Simulation summary

Calculations on TaCd3 [Pm-3m] with PET-OMat-S (machine-learned potential) yield a bulk modulus B of 99 GPa. With PBE+U, we obtain for V₄Co₂O₉F₃ [C2] a total magnetic moment per atom of 0.50 Bohr magnetons per atom. Calculations on ordered Mg₀.₅Zn₀.₅O [P3m1] (P3m1 site ordering, fraction of unlike pairs = 12%) with rigid-ion Morse (force field) yield a relative energy vs. the P3m1 ordering with 25% heteroatomic pairs of 0.135 meV/atom. Calculations on rutile tin dioxide [P4₂/mnm] (strained +2.4% in shear between [100] and [001]) with rigid-ion Morse (force field) (remark: without LO-TO splitting) yield a highest-frequency Γ mode without LO–TO splitting of 858 cm^-1. In experiments on unstrained SnO2 (rutile (cassiterite), P42/mnm), the highest zone-centre phonon is 773 cm⁻¹ (Raman). With SevenNet-l3i5 (machine-learned potential), we obtain for IrCo [R3̄m] (ε_biax = -0.75% in the (0001) plane) (remark: not the ground state) a strain energy Es of 3.215 meV/atom and a mean in-plane stress σ∥ (positive = tensile) of -5.541 GPa. With PBE, we obtain for simple cubic antimony a volume of 29.8 Å^3/atom. Experiment gives it a volume of 31.55 Å³/atom (diffraction). Calculations on ordered WSe₀.₅Te₁.₅ [P6̄m2] (P3m1 site ordering, fraction of unlike pairs = 0%) with PBE (remark: doubtful: it includes the strain energy of another functional's geometry) yield a relative energy vs. the P3m1 ordering with 7% heteroatomic pairs of 2.157 meV/atom. Calculations on rock-salt InN [Fm-3m] with PBEsol yield a mass density of 8.509 g cm⁻³ and a unit-cell edge length a of 4.650 Å. Experiment gives InN (hexagonal, P63mc) a density of 6.88 g/cm³ (298 K). Calculations on ordered Ta₀.₅Nb₀.₅P [C2] with PET-OMat-S+D3(BJ) (machine-learned potential) yield an E_f of -1.04 eV/atom. Calculations on SrMn2As2 [P-3m1] (+1.6% biaxial strain in the (0001) plane) with PBEsol (remark: doubtful) yield an electronic DOS in a window of about ±0.2 eV centered on the Fermi energy of 0.195 states/eV per atom. With WC, we obtain for ordered NiGe₀.₅Si₀.₅ [Pmm2] (uniaxial [100] strain of -1%) an electronic DOS in a window of about ±0.2 eV centered on the Fermi energy of 0.308 states/eV per atom and an average Fermi velocity of 5.885 10⁵ m/s. Calculations on LaYAl₂O₆ [I4̄2m] with LDA yield a calculated direct band gap of 3.576 eV. Calculations on PbCdS₂ [P3m1] with PBE yield a mass density of 5.188 g cm⁻³, an average nearest-neighbor distance of 2.641 Å, a unit-cell edge length a of 4.259 Å, a lattice constant c of 7.819 Å and a S-site bond distance averaged over the first neighbor shell of 2.673 Å. Calculations on K2NiF4-type barium orthoplumbate with PBE yield a static dielectric constant κ of 40.1. With PBE, we obtain for iron [Fd3̄m] a mass density of 7.679 g cm⁻³, an average nearest-neighbor distance of 2.474 Å, a unit-cell edge length a of 6.618 Å and a Fe-site bond distance averaged over the first neighbor shell of 2.588 Å. In the lab, Fe (α, Im-3m) shows a density of 7.87 g/cm³. With PBE, we obtain for Lu₃Cr₂Si₃ [Cmcm] an E_f of -0.54 eV/atom.